Calculated properties

According to optB88-vdW, the (100) surface of Tl2MnSnTe4 (I-42m) (12.6 Å film) (remark: not the ground state) has a largest spin moment on one atom of 4.397 μB. At the PET-MAD-S 1.6 (machine-learned potential) level, Sc substituting for Zn in chalcopyrite ZnSnAs2 (I-42d) (1 in 8) shows a substitution energy of -0.94 eV. According to r2SCAN meta-GGA, manganese on the copper site (Mn_Cu) (next to 10 Cu, 3 Ni and 1 Y) in triclinic Cu9 Ni3 Y1 (P1̄) (1 in every 18 substituted) has a lattice constant a of 4.769 Å, a lattice constant b of 6.319 Å, a lattice constant c of 6.333 Å, a mean distance from the doped site to its 14 nearest neighbours of 2.713 Å and a change in volume per atom of 0.884 %. At the r²SCAN+SOC level, a neutral Zn-on-Ge antisite in Ag2ZnGeTe4 (I-42m) (32-atom cell, from the pure elements) (remark: doubtful: it includes the strain energy of another functional's geometry) shows a formation energy of -0.55 eV. At the LDA (VWN) level, monoclinic Co1 Mn2 Mo2 V1 (C2/m) shows a density of states within about 0.4 eV of the Fermi level of 1.239 states/eV per atom. At the PBEsol+SOC level, tetragonal Mn1 Ni3 (I4/mmm) (remark: not the ground state) shows a magnetic moment of 0.88 μB/atom. When Ni0.75Mn0.25 (Pm-3m) is measured, the saturation moment per atom is 1.02 μB (atomically ordered). According to DFT (PBEsol), orthorhombic Ba1 Mg2 S1 Te2 (Imm2) has a volume of 28.7 Å³/atom. At the WC level, lead on the gallium site (Pb_Ga) (next to 4 P) in rhombohedral Al4 As1 Ga3 P6 (R3m) (1 in every 9 substituted) (remark: doubtful) shows a net spin moment of the cell of 0.001 μB and a largest spin moment on one atom of 0.000 μB. According to HISS, the (112̄0) facet of rhombohedral Al4 Ir1 Ni2 Ru1 (R3̄m) (film thickness 10.4 Å) (remark: doubtful: it includes the strain energy of another functional's geometry) has a surface energy of 1.87 J/m2. According to r²SCAN+rVV10, nickel on the zinc site (Ni_Zn) in zinc-blende ZnSe (F4̄3m) (doped with 25% nickel) has a net spin moment of the cell of 2 μB and a largest spin moment on one atom of 1.300 μB. At the r²SCAN+rVV10 level, a sheet of PbO (P63mc) (2 layers) shows a calculated smallest direct gap of 2.430 eV. When bulk PbO (P4/nmm) is measured, the smallest direct gap is 2.84 eV (300 K, optical absorption). According to r2SCAN meta-GGA, monoclinic La4 P1 Pd1 S2 (P2/m) has a mean distance from S to its 6 nearest neighbours of 2.991 Å.